Compound & Space group & Case & Functional & Remark & Result & measured \\
\hline
Ta3Nb4VC4 & #156 & - & MACE-MPA-0 (machine-learned potential) & - & bulk modulus 263 GPa & - \\
V6GaSi & #200 & (001)-plane biaxial strain: -4.5% & PET-MAD-S 1.6 (machine-learned potential) & - & volume 12 Å³ per atom & - \\
Pt3PdGeSi3 & #6 & external pressure of 5 GPa & vdW-DF & - & density of states within about 0.2 eV of the Fermi level 0.241 states/eV per atom & - \\
NbMoS4 & #164 & (0001)-plane biaxial strain: +0.8% & PBE+D3(BJ) & doubtful: the average over energy may be far from the value at the Fermi level itself, and can even change the other way & density of states within about 0.4 eV of the Fermi level 0.353 states/eV per atom & - \\
AlVO4 & I-4m2 & +1% biaxial strain in the (100) plane & CHGNet 0.3.0 (machine-learned potential) & - & energy relative to the unstrained cell 1.170 meV/atom; mean in-plane stress, positive in tension 1.473 GPa & - \\
NbWB4 & P-6m2 & - & DFT (PBE) & - & formation energy -0.5 eV per atom & - \\
huanzalaite (MgWO4) & - & (010)-plane biaxial strain: -3% & DFT (r2SCAN) & - & lattice constant a 4.540 Å; lattice constant b 5.840 Å; lattice constant c 4.789 Å; density 7.119 g/cm³; mean distance to the nearest neighbour 1.862 Å; shortest distance from O to its first shell of neighbours 1.795 Å & MgWO4 (P2/c): a = 4.686, b = 5.674, c = 4.927 Å (powder XRD, on the paper's own axes); unstrained MgWO4 (P2/c): density = 6.89 g/cm³ \\
CuSbBr4 & #10 & - & DFT (PBE) & - & volume 31 Å³ per atom & - \\
ordered SiAs0.5P0.5 & - & 2D slab, in-plane εxx = εyy = +2% & DFT (PBEsol) & doubtful & ionization potential 5.6 eV & - \\
ZrHfGeN & R3m & - & DFT (PBEsol) & - & lattice constant a 3.242 Å; lattice constant c 20.18 Å; density 9.665 g/cm³; mean distance to the nearest neighbour 2.376 Å; shortest distance from N to its first shell of neighbours 2.202 Å; longest distance from N to its first shell of neighbours 2.275 Å & - \\
AgAlS2 & #156 & uniaxial [1-100] strain of +1% & GW (G₀W₀@PBE) & - & calculated band gap 2.8 eV & AgAlS2 (I-42d): band gap = 3.19 eV (the energy of the direct band-edge exciton, at 300 K, by thermoreflectance spectroscopy, on a single crystal) \\
α-Ga2O3 & R-3c & - & DFT (PBE) & - & formation energy -1.8 eV per atom & Ga2O3 (β, monoclinic, C2/m): formation enthalpy = -1089.1 kJ/mol \\
Cu2MoS4 & - & sheet & HSEsol & - & calculated band gap 2.2 eV & - \\
In3Ga2P4As & #160 & - & LAK & doubtful: it includes the strain energy of another functional's geometry & formation energy -0.5 eV per atom & - \\
SrMn2As2 & P-3m1 & no spin & DFT (LDA) & - & volume 18 Å³ per atom & - \\
CdCrSeTe & #160 & - & PET-OMat-S (machine-learned potential) & - & shear modulus (Hill average) 8.89 GPa; Young's modulus (Hill average) 24.87 GPa; elastic constant C11 59.83 GPa; elastic constant C12 36.97 GPa; elastic constant C13 30.24 GPa; elastic constant C33 53.10 GPa & - \\